Calculated properties

## Na2S5 (space group C2/m)
SevenNet-l3i5 (machine-learned potential) results
volume: 22 Å³/atom
experiment: Na2S5 (Pnma): volume = 23.19 Å³/atom (diffraction)

## InGaAl2P4 (space group R3m)
r2SCAN meta-GGA results
volume: 22 Å³/atom

## TiS (space group I41md)
GFN1-xTB (tight binding) results
volume: 16 Å³/atom
experiment: TiS (R-3m): volume = 14.86 Å³/atom (diffraction)

## NaSbSe2 (space group R-3m), +1.5% isotropic strain within the (11-20) plane
HSE06 hybrid DFT results
volume: 26 Å³/atom